{"formula": "SnCl4", "sg": "C2/c", "xc": "PBE+D3(BJ)", "remark": "without LO-TO splitting", "highest phonon wavenumber at q = 0 (without LO–TO splitting) [1/cm]": 354}
{"formula": "TiVW2", "sg": "P2/m", "xc": "DFT-PBE", "remark": "without LO-TO splitting", "highest phonon wavenumber at q = 0 (without LO–TO splitting) [1/cm]": 276}
{"formula": "orthorhombic Sn3C2Ge", "sg": "#44", "xc": "PBE+D3", "remark": "without LO-TO splitting", "highest phonon wavenumber at q = 0 (without LO–TO splitting) [1/cm]": 534}
{"formula": "ZnCdO2", "sg": "P4/mmm", "case": "+3.6% biaxial strain in the (100) plane", "xc": "DFT-PBEsol", "remark": "without LO-TO splitting", "highest phonon wavenumber at q = 0 (without LO–TO splitting) [1/cm]": 410}
{"formula": "rock-salt NiO", "xc": "DFT-PBEsol", "remark": "not the ground state; doubtful; without LO-TO splitting", "highest phonon wavenumber at q = 0 (without LO–TO splitting) [1/cm]": 338, "expt.": "highest zone-centre phonon 399 cm⁻¹ (at room temperature, by infrared reflectivity, on a single crystal)"}
{"formula": "tetragonal CdZnS2", "sg": "#115", "case": "+1% biaxial strain in the (110) plane", "xc": "DFT-PBE", "remark": "without LO-TO splitting", "highest phonon wavenumber at q = 0 (without LO–TO splitting) [1/cm]": 290}
{"formula": "rock-salt SiC", "sg": "Fm-3m", "case": "+1.2% uniaxial strain along [111]", "xc": "GFN1-xTB (tight binding)", "remark": "without LO-TO splitting", "highest phonon wavenumber at q = 0 (without LO–TO splitting) [1/cm]": 287, "expt.": "unstrained SiC (3C (zinc blende), F-43m): highest zone-centre phonon 797.5 cm⁻¹ (292 K, FTIR reflectance)"}
{"formula": "Cu3Au-type MnPt3", "case": "at 3 GPa", "xc": "SevenNet-l3i5 (machine-learned potential)", "remark": "without LO-TO splitting", "highest phonon wavenumber at q = 0 (without LO–TO splitting) [1/cm]": 204}
{"formula": "ZnSe", "case": "+3% biaxial strain in the (001) plane", "xc": "DFT-PBEsol", "remark": "without LO-TO splitting", "highest phonon wavenumber at q = 0 (without LO–TO splitting) [1/cm]": 203, "expt.": "unstrained ZnSe (zinc blende, F-43m): highest zone-centre phonon 205 cm⁻¹ (powder, 300 K, Raman scattering)"}
{"formula": "MgGeSSe", "sg": "R3m", "xc": "DFT-PBE", "remark": "without LO-TO splitting", "highest phonon wavenumber at q = 0 (without LO–TO splitting) [1/cm]": 249}
{"formula": "orthorhombic FeCo2Ga", "sg": "#65", "xc": "SevenNet-0 (machine-learned potential)", "remark": "without LO-TO splitting", "highest phonon wavenumber at q = 0 (without LO–TO splitting) [1/cm]": 248}
{"formula": "rhombohedral Al2CS", "sg": "#160", "case": "-0.5% uniaxial strain along [1-100]", "xc": "DFT-PBEsol", "remark": "without LO-TO splitting", "highest phonon wavenumber at q = 0 (without LO–TO splitting) [1/cm]": 731}